1. NaSnN in P63mc: r2SCAN+D3(BJ) ΔHf -0.3 eV/atom
2. LiYSeTe in R3m: RPA@r2SCAN ΔHf -1.7 eV/atom
3. CuGaSTe in I212121: PET-MAD-S 1.6 (machine-learned potential) ΔHf -0.5 eV/atom
4. Y2Hf2O7 pyrochlore: DFT (r2SCAN) ΔHf -3.8 eV/atom
5. In2Al5Sb4As3 in R3m: AM05 (remark: doubtful: it includes the strain energy of another functional's geometry) ΔHf -0.2 eV/atom
6. In3AlN3As in Cm: DFT-PBEsol ΔHf -0.2 eV/atom
7. Ti4Ru3Cu in Pmmm: DFT-PBEsol ΔHf -0.6 eV/atom
8. YAu2Sn in I4/mmm: DFT-PBEsol ΔHf -0.7 eV/atom
9. Sn2Ge2Te7Se in P1: DFT-PBEsol ΔHf 0.0 eV/atom
10. LiRbNa2Se2 in P4mm: DFT (LDA) (remark: doubtful: it includes the strain energy of another functional's geometry) ΔHf -1.0 eV/atom
11. GeTiS2Se2 in P3m1: r2SCAN-L (remark: doubtful: it includes the strain energy of another functional's geometry) ΔHf -0.8 eV/atom
12. Pb2Zn5S5Te2 in R3m: r2SCAN+SOC ΔHf -0.6 eV/atom
13. Hf3ZrN4 in P4/mmm: optB88-vdW ΔHf -2.0 eV/atom
14. Hf2TaS2Se4 in P3m1: rSCAN (remark: doubtful: it includes the strain energy of another functional's geometry) ΔHf -1.4 eV/atom
15. B33 HfNi in Cmcm: r2SCAN+rVV10 ΔHf -0.5 eV/atom [measured: formation enthalpy -96.7 kJ/mol (by direct synthesis calorimetry)]
16. BaSrTa4O12 in P2/m: DFT (r2SCAN) ΔHf -3.3 eV/atom
17. Al3Ga5P3As4Sb in Pm: DFT-PBEsol ΔHf -0.3 eV/atom
18. Ga5N2PAs2 in R3m: hybrid DFT (HSE06) ΔHf -0.2 eV/atom
19. CoNi3Al2 in P2/m: hybrid DFT (HSE06) (remark: doubtful) ΔHf -0.5 eV/atom
20. ScAgSe2 in P-42_1m: DFT-PBEsol ΔHf -1.1 eV/atom
21. pyrochlore-type La2Zr2O7: optB88-vdW (remark: doubtful: it includes the strain energy of another functional's geometry) ΔHf -3.7 eV/atom [measured: formation enthalpy -4102 kJ/mol (powder, 298 K, high-temperature oxide melt drop solution calorimetry)]
22. Ti6Ga2BC in Fm-3m: MS2 (remark: doubtful: it includes the strain energy of another functional's geometry) ΔHf -0.5 eV/atom
23. CaPdAu4 in F-43m: hybrid DFT (HSE06) ΔHf -0.4 eV/atom
24. CaIrN in P4_2/mmc: DFT-PBEsol ΔHf -0.7 eV/atom
25. MgScRuCu in F-43m: hybrid DFT (HSE06) ΔHf -0.3 eV/atom
26. Ca2RhPt3 in R-3m: AM05 ΔHf -0.8 eV/atom
27. Cd2SiO4 in I4/mmm: WC ΔHf -1.7 eV/atom
28. AlB2-type ZrB2 in P6/mmm: rSCAN ΔHf -1.1 eV/atom [measured: formation enthalpy -322.6 kJ/mol, or -1.115 eV/atom (single crystal, 298.15 K, recommended value)]
29. Ti2TaSn in Cmcm: r2SCAN+SOC ΔHf -0.3 eV/atom
30. Cu4Al3 in Immm: PET-OMat-S (machine-learned potential) ΔHf -0.2 eV/atom
31. LaAgTe in P4/nmm: WC (remark: doubtful: it includes the strain energy of another functional's geometry) ΔHf -0.8 eV/atom
32. MgBePb2P2As2 in P1: SevenNet-0 (machine-learned potential) ΔHf 0.0 eV/atom